Computed values

Crystal  Symmetry  System  experiment  Theory  Remark  Result
Ba2IrAuN  P4/mmm  193Ir nuclear gamma resonance (NGR) spectrum  -  r2SCAN+rVV10  -  ΔE_Q(Ir) -9.26 mm/s; principal component of the electric field gradient at the iridium site -60.0 ×10²¹ V/m²; Ir-site field-gradient asymmetry parameter 0.00
PtAuGe3  C2/m  -  -  r2SCAN meta-GGA  -  principal component of the electric field gradient at the platinum site 13.5 ×10²¹ V/m²; Pt-site field-gradient asymmetry parameter 0.97; principal component of the electric field gradient at the gold site -17.4 ×10²¹ V/m²; Au-site field-gradient asymmetry parameter 0.72; size of the Au NMR quadrupolar coupling C_Q 230 MHz; position of the highest-frequency peak in the gold NQR spectrum 125 MHz
Cu2HgSnTeSe3  Cm  -  -  r2SCAN+rVV10  -  principal component of the electric field gradient at the mercury site -3.07 ×10²¹ V/m²; Hg-site field-gradient asymmetry parameter 0.46
interface between ErH2 and GaN(0001)  -  -  -  r2SCAN meta-GGA  -  energy per unit interface area 0.90 J/m2
MgCd4Te5  R3m  holes  -  HSE06 + spin-orbit coupling  -  highest power factor normalised by the relaxation time at 300 K 3.9 ×10¹⁰ W/(m K² s); highest power factor normalised by the relaxation time at 600 K 11 ×10¹⁰ W/(m K² s); highest power factor normalised by the relaxation time at 900 K 21 ×10¹⁰ W/(m K² s)
AuIn8Sn2  C2/m  197Au nuclear gamma resonance (NGR) spectrum  -  r2SCAN meta-GGA  -  ΔE_Q(Au) -0.78 mm/s; principal component of the electric field gradient at the gold site -7.34 ×10²¹ V/m²; Au-site field-gradient asymmetry parameter 0.08
AgIn2AsS2  I-4m2  gadolinium at the silver position (Gd_Ag), in the growth that favours it most  -  r2SCAN+rVV10 with HSE06 band edges  further charges may be stable  midgap formation energy 0.90 eV
Sr4AsNTe  Cmcm  -  -  r2SCAN + spin-orbit coupling  The undoped crystal's own electrons and holes change the coefficient by 10 μV/K or more up to 10¹⁹ per cm³ at 900 K, and the second set's often at heavier doping and lower temperature too. Those values hang on the gap, and on giving electrons and holes the same relaxation time. r2SCAN usually makes a gap too narrow. HSE06 gives these bands a gap of 1.13 eV  thermopower S (undoped, a direction, 300 K) -270 μV K⁻¹; undoped thermopower at 300 K with ∇T along b -410 μV K⁻¹
β-Ga2O3  C2/m  vacancy of O next to a vacancy of O  -  HSE06 hybrid DFT  -  E_b for E_F at midgap (energy cost of separating the pair) -0.82 eV; E_b for E_F at the CBM (energy cost of separating the pair) 0.14 eV; E_b for neutral pair from neutral constituents (energy cost of separating the pair) 0.14 eV
ScZr2AuN  P4/mmm  197Au nuclear gamma resonance (NGR) spectrum  -  r2SCAN meta-GGA  -  ΔE_Q(Au) -0.58 mm/s; principal component of the electric field gradient at the gold site -5.45 ×10²¹ V/m²; Au-site field-gradient asymmetry parameter 0.00
AgAlGeS4  I-4  -  -  r2SCAN meta-GGA  -  root-mean-square displacement of Ag along one axis at 298 K 0.153 Å; root-mean-square displacement of Al along one axis at 298 K 0.101 Å; root-mean-square displacement of Ge along one axis at 298 K 0.099 Å; root-mean-square displacement of S along one axis at 298 K 0.112 Å
α-germanium monotelluride  -  -  shear modulus 23.4 GPa (ultrasonic pulse-echo time of flight), Young's modulus 50.9 GPa (resonant ultrasound spectroscopy at room temperature), Poisson's ratio 0.27 (resonant ultrasound spectroscopy at room temperature)  OFR2  -  isotropic shear modulus 30.1 GPa; polycrystalline Young's modulus E 72.0 GPa; effective isotropic Poisson ratio 0.194; C11 104 GPa; C12 19.9 GPa; C13 22.1 GPa
Ba4Mg3Au  P4/mmm  -  -  r2SCAN meta-GGA  -  principal component of the electric field gradient at the gold site -7.32 ×10²¹ V/m²; Au-site field-gradient asymmetry parameter 0.00; size of the Au NMR quadrupolar coupling C_Q 96.8 MHz; position of the highest-frequency peak in the gold NQR spectrum 48.4 MHz
Na4AuPu3S8  C2/m  -  -  r2SCAN meta-GGA  -  principal component of the electric field gradient at the gold site 6.68 ×10²¹ V/m²; Au-site field-gradient asymmetry parameter 0.39; size of the Au NMR quadrupolar coupling C_Q 88.3 MHz; position of the highest-frequency peak in the gold NQR spectrum 45.3 MHz
LaPt2  P6/mmm  -  -  r2SCAN meta-GGA  -  principal component of the electric field gradient at the platinum site 17.7 ×10²¹ V/m²; Pt-site field-gradient asymmetry parameter 0.00
Bi2Ge3S6  R3m  conduction-band electrons  -  r2SCAN + spin-orbit coupling  The undoped crystal's own electrons and holes change the coefficient by 10 μV/K or more up to 10²¹ per cm³ at 300 K, up to 10²¹ at 600 K and up to 10²¹ at 900 K, and the second set's often at heavier doping and lower temperature too. Those values, of which some even have their sign reversed, hang on the overlap, and on giving electrons and holes the same relaxation time. r2SCAN can close a real gap. HSE06 gives these bands no gap  600 K Seebeck coefficient when doped to 1e+21 carriers per cubic centimeter -4 μV K⁻¹
NaCu4F8  C2/m  -  -  HSE06 hybrid DFT  -  calculated electronic band gap 0.2 eV
TaCo3Ga2  P4/mmm  -  -  r2SCAN meta-GGA  -  Weiss constant θ 31 K
LuOsB2  Pnma  189Os nuclear gamma resonance (NGR) spectrum  -  r2SCAN meta-GGA  -  Os isomer shift relative to a ¹⁸⁹Ir source -0.07 mm/s; quadrupole coupling eQV_zz at the Os site 12.06 mm/s; principal component of the electric field gradient at the osmium site 16.9 ×10²¹ V/m²; Os-site field-gradient asymmetry parameter 0.68
Sb(0001) on BiOCl(001) (matlockite structure)  -  -  -  r2SCAN+rVV10 with HSE06 band edges  -  electron Schottky barrier 0.14 eV
AgTe3  I4/mmm  -  -  r2SCAN+rVV10  -  width of the hyperbolic region 0.40 eV
ScZrAu  Cmcm  -  -  r2SCAN meta-GGA  -  principal component of the electric field gradient at the gold site 10.3 ×10²¹ V/m²; Au-site field-gradient asymmetry parameter 0.01; size of the Au NMR quadrupolar coupling C_Q 137 MHz; position of the highest-frequency peak in the gold NQR spectrum 68.4 MHz
SnAs4Se7  P-3m1  mobile holes (h⁺)  -  r2SCAN + spin-orbit coupling  The undoped crystal's own electrons and holes change the coefficient by 10 μV/K or more up to 10¹⁸ per cm³ at 300 K, up to 10¹⁹ at 600 K and up to 10²⁰ at 900 K, and the second set's often at heavier doping and lower temperature too. Those values, of which some even have their sign reversed, hang on the gap, and on giving electrons and holes the same relaxation time. r2SCAN usually makes a gap too narrow. HSE06 gives these bands a gap of 0.42 eV  highest power factor normalised by the relaxation time at 300 K 12 ×10¹⁰ W/(m K² s); highest power factor normalised by the relaxation time at 600 K 22 ×10¹⁰ W/(m K² s); highest power factor normalised by the relaxation time at 900 K 30 ×10¹⁰ W/(m K² s)
C12H2AgBr2N4  P-1  -  -  HSE06 + spin-orbit coupling  -  Seebeck coefficient S of the undoped material at 600 K along the axis of second-highest conductivity -11 μV K⁻¹; Seebeck coefficient S of the undoped material at 900 K along the axis of second-highest conductivity 11 μV K⁻¹
CaInF6  Fm-3m  -  -  HSE06 hybrid DFT  -  calculated electronic band gap 0.3 eV
Mg7Au2Sn  I4/mmm  -  -  r2SCAN meta-GGA  -  principal component of the electric field gradient at the gold site 0.50 ×10²¹ V/m²; Au-site field-gradient asymmetry parameter 0.00; size of the Au NMR quadrupolar coupling C_Q 6.61 MHz; position of the highest-frequency peak in the gold NQR spectrum 3.30 MHz
Hf3GeO8  I-42m  nitrogen at the oxygen position (N_O), site 8i at 0.21 0.21 0.41, in the growth that favours it most  -  r2SCAN with HSE06 band edges  -  ΔE_f(q = +2) with the Fermi energy at the VBM -0.10 eV
ordered Sr0.5Ca1.5Si  Pmc2_1  -  -  r2SCAN + spin-orbit coupling  The undoped crystal's own electrons and holes change the coefficient by 10 μV/K or more up to 10¹⁸ per cm³ at 600 K and up to 10¹⁹ at 900 K, and the second set's often at heavier doping and lower temperature too. Those values, of which some even have their sign reversed, hang on the gap, and on giving electrons and holes the same relaxation time. r2SCAN usually makes a gap too narrow. HSE06 gives these bands a gap of 0.81 eV  thermoelectric power of the undoped crystal at 300 K with density-of-states scattering -1013 μV K⁻¹
IrWO6  P21/c  -  -  r2SCAN meta-GGA  -  principal component of the electric field gradient at the iridium site -0.60 ×10²¹ V/m²; Ir-site field-gradient asymmetry parameter 0.72; size of the Ir NMR quadrupolar coupling C_Q 11.7 MHz; position of the highest-frequency peak in the iridium NQR spectrum 6.36 MHz
indium vanadate-V  -  molybdenum at the vanadium position (Mo_V)  -  DD-RSH-CAM  further charges may be stable  (+/0) defect level above the top of the valence band 2.34 eV; donor ionization energy (+/0) 1.53 eV
IrPdPt2  P4/mmm  -  -  r2SCAN + spin-orbit coupling  -  orbital magnetic moment of iridium with spins along c 0.078 μB; orbital magnetic moment of palladium with spins along c 0.028 μB; orbital magnetic moment of platinum with spins along c 0.034 μB; m_orb(Ir) for M ∥ [110] 0.049 μB; m_orb(Pd) for M ∥ [110] -0.001 μB; m_orb(Pt) for M ∥ [110] 0.045 μB
Cs2Ba2(CO3)3  I2_13  -  -  r2SCAN meta-GGA  -  root-mean-square displacement of Cs along one axis at 0 K 0.049 Å; root-mean-square displacement of Ba along one axis at 0 K 0.040 Å; root-mean-square displacement of C along one axis at 0 K 0.057 Å; root-mean-square displacement of O along one axis at 0 K 0.074 Å